First-principles data

r2SCAN meta-GGA gives Ge7Si (P3m1) a formation energy per atom of 0.02 eV/atom.
mBJ predicts that beta-Zn2V2O7 (C2/m) (biaxially strained by +3% in the (010) plane) has a CBM effective mass of 1.97 m_e.
r2SCAN meta-GGA predicts that Al3B3N5Sb (Amm2) has a formation energy per atom of -0.36 eV/atom.
PET-OMat-S (machine-learned potential) gives triphylite (LiFePO4) (biaxially strained by +0.5% in the (001) plane) a strain energy per atom of 0.305 meV atom⁻¹ and a mean in-plane stress σ∥ (positive = tensile) of 0.893 GPa.
When ZrSiTe (P4/nmm) is measured, a = 3.7, c = 9.51 Å. DFT (PBE) predicts that ZrSiTe (P4/nmm) (remark: doubtful) has a lattice parameter c of 10.21 Å.
MACE-MPA-0 (machine-learned potential) gives FeRe2CSn (P4/mmm) (remark: not the ground state) an incompressibility of 318 GPa.
DFT (PBE) gives a free-standing 2D crystal of GeBi2Te4 (+0.5% in-plane uniaxial strain perpendicular to the shortest lattice vector) an average nearest-neighbor distance ⟨dNN⟩ of 3.041 Å, a separation of the outermost nuclei along the surface normal of 11.33 Å, a min. Ge–1NN distance of 2.861 Å, a maximum distance from Ge to its first-shell neighbors of 2.869 Å and an in-plane transverse strain of -0.140 %.
DFT-LDA gives Mn2Fe3Pd7 (Fmmm) (remark: not the ground state) a theoretical bandgap energy of 0.00 eV.
Experimentally, CuCl (P63mc) has a volume of 21.25 Å³/atom (diffraction). GFN1-xTB (tight binding) predicts that wurtzite CuCl (P63mc) has a mean atomic volume of 20.9 Å³ per atom.
r2SCAN meta-GGA gives CdMnSeTe (R3m) (in the ferromagnetic phase) a directional harmonic mean hole mass ⟨1/mh*⟩⁻¹ of 0.215 m_e and a highest spin moment of any atom of 4.369 Bohr magnetons.
SCAN predicts that zinc-blende SiGe has a mean atomic volume of 21.3 Å³ per atom.
GFN1-xTB (tight binding) gives SnSi4Ge5 (I-4) a mean atomic volume of 23.8 Å³ per atom.
DFT-LDA gives CaZrO2Se (P4/mmm) a mean atomic volume of 17.6 Å³ per atom.
DFT (PBEsol) gives Sc2CH2 (I-4m2) a mean atomic volume of 16.7 Å³ per atom.
r2SCAN meta-GGA gives Hf2ZrSnO8 (P1) a CBM effective mass of 1.36 m_e.
PET-OMat-S (machine-learned potential) predicts that Pt2Ni2GeSi3 (Pm) has a lowest optical-branch frequency at the BZ center (negative for an imaginary mode) of 82.78 cm^-1.
rSCAN gives Pb3Ti2SnO9 (Pm) a mean atomic volume of 13.0 Å³ per atom.
HSE06 hybrid DFT gives a sheet of GeSSe (remark: doubtful: the step to a band edge, which was taken from another method's bands, may not hold here) a VBM depth below vacuum of 6.33 eV.
DFT (PBEsol) gives Pd4Ni3 (R-3m) (antiferromagnetic order between adjacent (11-20) planes) a highest spin moment of any atom of 0.645 Bohr magnetons and a total energy relative to the FM-initialised calculation of 74.08 meV per Ni atom.
optB86b-vdW gives GeSi3C3Sn (P3m1) (at 3 GPa) a density of states within about 0.2 eV of the Fermi energy of 0.223 states/eV per atom.
DFT (PBE) predicts that BaSc2ZrS4 (C2/m) (biaxially strained by +0.75% in the (001) plane) has a mean atomic volume of 22.6 Å³ per atom.
DFT (PBE) gives ScInN2 (P3m1) (biaxially strained by +3.6% in the (0001) plane) (remark: without LO-TO splitting) a highest phonon wavenumber at q = 0 (without LO–TO splitting) of 515 cm^-1.
DFT (PBE) predicts that HfZr2TiSi4 (Pm) (biaxially strained by +3% in the (001) plane) has a mean atomic volume of 17.6 Å³ per atom.
optB86b-vdW predicts that SnAl7 (P4/mmm) (on the lattice of GaAl7) has a density of states within about 0.2 eV of the Fermi energy of 0.392 states/eV per atom.